Simulation summary

[HSE06+D3] ZnAlSbTe (space group R3m): average volume per atom = 28 Å^3/atom
[r2SCAN] Tl2S (space group P63/mmc): average volume per atom = 32 Å^3/atom; vs measured: Tl2S (R3): volume = 28.71 Å³/atom (diffraction)
[r2SCAN] TaMo5N9 (space group Cm): average volume per atom = 11 Å^3/atom
[r2SCAN] Sc7Ge4 (space group C2/m): average volume per atom = 20 Å^3/atom
[r2SCAN] tetragonal RbNa2Ba2H5Br2 (space group I4/mmm): average volume per atom = 22 Å^3/atom
[r2SCAN] Li2Pd2B (space group P4/mbm): average volume per atom = 13 Å^3/atom
[r²SCAN+rVV10] rhombohedral Ag2Ta4O11 (space group R-3c): average volume per atom = 12 Å^3/atom
[r2SCAN] tetragonal Na2CdGeO4 (space group I-42m): average volume per atom = 14 Å^3/atom
[r2SCAN] rhombohedral Ag12Re4O16Te3Se (space group R3): average volume per atom = 20 Å^3/atom
[r2SCAN] Cs3Bi7O9Te3 (space group P63): average volume per atom = 30 Å^3/atom
[r²SCAN+rVV10] monoclinic Rb2Ag2PdTe3 (space group P21/m): average volume per atom = 29 Å^3/atom
[r2SCAN] hexagonal HfNbC2 (space group P63/mmc): average volume per atom = 12 Å^3/atom
[r2SCAN] tetragonal Ni17CuSn4TeSe3 (space group P4mm): average volume per atom = 14 Å^3/atom
[HSE06] triclinic Lu3TaO7 (space group P1): average volume per atom = 13 Å^3/atom
[HSE06] orthorhombic BeGaB3O7 (space group Pnna): average volume per atom = 8 Å^3/atom
[r²SCAN+rVV10] Li12Ag12Cu10Se3I32 (space group P3): average volume per atom = 31 Å^3/atom
[HSE06] monoclinic Na8CaZnW2N8 (space group C2): average volume per atom = 15 Å^3/atom
[r²SCAN+U] orthorhombic lithium titanyl phosphate: average volume per atom = 11 Å^3/atom; vs measured: volume = 10.67 Å³/atom (diffraction)
[r2SCAN] monoclinic Pt8Ag14F (space group P2/m): average volume per atom = 16 Å^3/atom
[r2SCAN] monoclinic RbSc4S6 (space group C2/m): average volume per atom = 23 Å^3/atom
[r2SCAN] Rb2HfO3 (space group Cmcm): average volume per atom = 19 Å^3/atom
[r²SCAN+rVV10] monoclinic CaYSi2Te6 (space group P21): average volume per atom = 31 Å^3/atom
[r2SCAN] DyIn3O6 (space group Ibca): average volume per atom = 14 Å^3/atom
[r²SCAN+U] monoclinic Ni19FeO20 (space group C2/m): average volume per atom = 9 Å^3/atom
[HSE06] tetragonal Ca3Al2Hf2SiO12 (space group I41/acd): average volume per atom = 12 Å^3/atom
[r2SCAN] monoclinic HfZrN2IBr (space group P2): average volume per atom = 24 Å^3/atom
[r2SCAN] orthorhombic Pd6Sn5Sb (space group Pmn21): average volume per atom = 20 Å^3/atom
[HSE06] monoclinic Ba15CuW7ReO40 (space group Cm): average volume per atom = 15 Å^3/atom
[r2SCAN] tetragonal Ti4Ge4AsTe3 (space group P4mm): average volume per atom = 19 Å^3/atom
[r2SCAN] β′-molybdenum(VI) oxide (space group P21/c): average volume per atom = 13 Å^3/atom; vs measured: volume = 13.18 Å³/atom (diffraction)
[r²SCANh] triclinic Ga16Sn7RuO40 (space group P1): average volume per atom = 12 Å^3/atom
[B3LYP] BeCd7PbSi7As12P4 (space group P1): average volume per atom = 24 Å^3/atom